[PBEsol] orthorhombic CsRb2CdF5 (Immm), -1.5% equibiaxial strain in (100): volume = 20.2 Å³/atom
[PET-OMAD-S (machine-learned potential)] tetragonal W2MoGa2 (P4/mbm): shear modulus (Hill average) = 102.2 GPa, Young's modulus (Hill average) = 266.6 GPa, elastic constant C11 = 328.1 GPa, elastic constant C12 = 192.8 GPa, elastic constant C13 = 175.3 GPa, elastic constant C33 = 309.6 GPa
[r2SCAN] monoclinic HfVW2O10 (Cm): energy of formation = -2.63 eV/atom
[PET-OMat-S (machine-learned potential)] RuIrCo (Pmm2): energy of formation = 0.07 eV/atom
[GLLB-SC] ordered SnSe0.75Te0.25, two-dimensional crystal: calculated band gap = 1.76 eV
[PBEsol] monoclinic BaC2 (C2/c): density = 3.962 g/cm³, mean distance to the nearest neighbour = 1.814 Å, lattice constant a = 7.569 Å, lattice constant b = 4.691 Å, lattice constant c = 8.175 Å, β of the conventional cell = 111.2 °; vs experiment: BaC2 (tetragonal, I4/mmm): density = 3.895 g/cm³ (X-ray)
[r²SCAN+rVV10] VTe2 (P63mc): net moment = 0.43 μB/atom
[PET-OMat-S (machine-learned potential)] tetragonal Nb3Si2 (P4/mbm): volume = 16.1 Å³/atom
[HSE06] C40 TiSi2 (P6222), +1% axial strain in the [1-100] direction: volume = 14.0 Å³/atom; vs experiment: unstrained TiSi2 (Fddd): volume = 14.14 Å³/atom (diffraction)
[HSE12] UWN4 (P4/mmm), +1.5% biaxial strain in the (001) plane, other dimensions held: calculated band gap = 0.00 eV
[DD-PBE0] monoclinic AlNbO4: calculated smallest direct gap = 6.311 eV
[PBEsol] tetragonal VTaCoSi2 (I-4m2): density = 7.958 g/cm³, mean distance to the nearest neighbour = 2.439 Å, lattice constant a = 3.581 Å, lattice constant c = 11.29 Å, mean distance from the V site to its 8 nearest neighbours = 2.769 Å
[rev-vdW-DF2] orthorhombic CrSCl (Pmmn): volume = 19.8 Å³/atom
[r²SCAN+D3(BJ)] C7H3F2N (P21/m), at 1.5 GPa: mean electron mass = 2.12 m_e
[PET-OMAD-S (machine-learned potential)] monoclinic ordered Rb1.5K0.5ZnPb (Pm), lattice fixed to that of Rb3KCd2Pb2: shear modulus (Hill average) = 4.58 GPa, Young's modulus (Hill average) = 11.57 GPa, Poisson's ratio (Hill average) = 0.264, longitudinal speed of sound in a polycrystal = 1.822 km/s, transverse speed of sound in a polycrystal = 1.032 km/s, elastic Debye temperature = 99.42 K
[PBEsol] hexagonal K2PbSnO4 (P-6m2): calculated band gap = 1.06 eV
[PBEsol+DMFT] VS2H (R3m): largest lasting moment of a d shell in the paramagnet = 0.000 μB, largest instantaneous moment of a d shell = 1.727 μB
[HSE06] rhombohedral Pb3CdTe4 (R-3m), +2.4% (0001) biaxial strain, out-of-plane dimension fixed: calculated band gap = 0.96 eV
[PBEsol] zinc-blende CdSe (F-43m): shear modulus (Hill average) = 15.31 GPa, Young's modulus (Hill average) = 41.86 GPa, elastic constant C11 = 63.98 GPa, elastic constant C12 = 46.72 GPa, elastic constant C44 = 22.46 GPa; vs experiment: CdSe (F-43m): Young's modulus = 53 GPa (film, on GaSb (211)B substrate, nanoindentation); CdSe (P63mc): shear modulus = 15 GPa (polycrystal, 298 K)
[PBEsol] tetragonal ordered Pd4Te0.5S0.5 (P-4), +1.5% shear deformation between [110] and [001]: density of states within about 0.2 eV of the Fermi level = 0.466 states/eV per atom, energy relative to the unstrained cell = 0.496 meV/atom, shear stress = 0.676 GPa
[BEEF-vdW] triclinic CuAg3Hg2Si2S8 (P1): hole mass (harmonic mean over directions) = 0.729 m_e
[r2SCAN] monoclinic ordered Ba0.5Sr0.5Bi2O6 (C2/m), +1.6% equibiaxial strain in (001): mean electron mass = 0.44 m_e
[PBEsol] orthorhombic ScGaGe (Cmcm), lattice fixed to that of ScSiGe: density of states within about 0.2 eV of the Fermi level = 0.398 states/eV per atom, shear modulus (Hill average) = 40.50 GPa, Young's modulus (Hill average) = 107.2 GPa, Poisson's ratio (Hill average) = 0.324, longitudinal speed of sound in a polycrystal = 5.067 km/s, transverse speed of sound in a polycrystal = 2.588 km/s
[PBEsol] Sc2SbSe (Pmmn): lowest optical phonon at the zone centre (negative if imaginary) = 76.92 cm⁻¹
[PBEsol] Co2Ir (I4/mcm): density = 13.20 g/cm³, mean distance to the nearest neighbour = 2.301 Å, lattice constant a = 5.622 Å, lattice constant c = 4.936 Å, mean distance from the Ir site to its 10 nearest neighbours = 2.493 Å
[RPA@r²SCAN] rhombohedral Mg2ScWO6 (R3): energy of formation = -2.85 eV/atom
[PBEsol] rhombohedral ordered Sb0.5P0.5As2Ga2 (R3m): density of states within about 0.2 eV of the Fermi level = 0.336 states/eV per atom
[M05-2X] Be2Pb2SSe3 (P3m1): calculated smallest direct gap = 3.526 eV
[r²SCAN+D3(BJ)] triclinic C4H8N2O2Se (P-1) (remark: doubtful): mean electron mass = 3.62 m_e
[OFR2] rhombohedral AgCO3 (R-3c): density of states within about 0.2 eV of the Fermi level = 0.501 states/eV per atom
[RS-DDH] orthorhombic CSe2 (Pbcn): calculated smallest direct gap = 4.180 eV
[PBEsol] orthorhombic Zr2BAs (Cmcm): volume = 16.3 Å³/atom